Calculated properties

When TlTeS (P1) is calculated with WC, the volume is 28.3 Å³/atom.
We ran optB88-vdW on Ca2SnS3 (P-3m1) and found that its volume is 24.2 Å³/atom.
When chalcopyrite CuGaSe$_2$ is calculated with optB88-vdW, the volume is 23.2 Å³/atom. Experiment gives it a volume of 21.76 Å³/atom (293 K, diffraction).
When HfTi$_2$C$_3$ (P$\bar{3}$m1) is calculated with HSE, the volume is 12.9 Å³/atom.
When Cu$_2$HfP$_2$ (P$\bar{3}$m1) (at a pressure of 8 GPa) is calculated with HSE12s, the volume is 14.7 Å³/atom.
We ran r²SCAN on TiMo7 (Im-3m) and found that its volume is 15.6 Å³/atom.
We ran GGA-PBEsol on ZnInAsS (R3m) and found that its volume is 23.9 Å³/atom.
We ran vdW-DF-C09 on ZnSnAs$_2$ (R3m) and found that its volume is 25.5 Å³/atom. In the lab, ZnSnAs2 (I-42d) shows a volume of 25.04 Å³/atom (diffraction).
When Al$_4$Se$_3$SCl$_4$ (P1) is calculated with MACE-MPA-0+D3(BJ) (machine-learned potential), the volume is 26.1 Å³/atom.
When MgZn$_2$O$_3$ (P$\bar{3}$m1) is calculated with SevenNet-l3i5 (machine-learned potential), the volume is 10.0 Å³/atom.
We ran r²SCAN+SOC on Cd$_3$In (Pm$\bar{3}$m) and found that its volume is 22.6 Å³/atom.
When Sr$_4$Ta$_2$O$_9$ (P6$_3$/m) is calculated with r²SCAN, the volume is 15.7 Å³/atom.
When Cu$_2$ZnCdV$_2$O$_8$ (C2/m) is calculated with r²SCAN+D3(BJ)-ATM, the volume is 11.6 Å³/atom.
When B$_4$P$_3$Sb (P3m1) is calculated with r²SCAN, the volume is 13.2 Å³/atom.
When SnAsS$_3$ (R$\bar{3}$) is calculated with rVV10, the volume is 26.0 Å³/atom.
We ran DFT-LDA on Mg2Zn3Se4Te (Imm2) and found that its volume is 24.3 Å³/atom.
When AgScS$_2$ (P$\bar{4}$m2) is calculated with HSE, the volume is 24.4 Å³/atom.
We ran HISS on Hf$_2$InC MAX phase (at a pressure of 16 GPa) and found that its volume is 16.0 Å³/atom.
When WMoPt$_2$ (Cmmm) is calculated with DFT-LDA, the volume is 14.8 Å³/atom.
We ran MS0 on CsNaH$_2$I$_4$ (I422) and found that its volume is 38.3 Å³/atom.
We ran PET-OMat-S (machine-learned potential) on ScBiV$_2$O$_8$ (I$\bar{4}$m2) and found that its volume is 13.5 Å³/atom.
We ran r²SCAN on LT-TiPtGe ((110)-plane biaxial strain: -3%) and found that its volume is 16.9 Å³/atom.
We ran CAM-B3LYP on Ga$_4$P$_2$AsSb (P3m1) and found that its volume is 22.9 Å³/atom.
When NbAl$_5$ (Amm2) is calculated with r²SCAN, the volume is 16.1 Å³/atom.
When Nb$_5$Mo$_3$ (Pmm2) is calculated with GGA-PBEsol, the volume is 16.6 Å³/atom.
When MgGe$_2$Zn$_4$O$_7$ (R3m) is calculated with MACE-MPA-0 (machine-learned potential), the volume is 13.5 Å³/atom.
We ran rev-vdW-DF2 on IrCu (I4$_1$/amd) and found that its volume is 13.2 Å³/atom.
When Ge$_3$Si$_7$ (R3m) ((0001)-plane biaxial strain: +1.5%) is calculated with r²SCAN-L, the volume is 21.3 Å³/atom.
When Nb$_3$IrNi$_2$ (P4/mmm) is calculated with PET-OMat-S (machine-learned potential), the volume is 15.1 Å³/atom.
When MoTi$_3$CN (Amm2) is calculated with SOGGA, the volume is 12.2 Å³/atom.
We ran PBEsol+D3(BJ) on GeC (P4$_2$/mnm) and found that its volume is 12.5 Å³/atom.
We ran r²SCAN on La2ScGe2 (Immm) and found that its volume is 26.5 Å³/atom.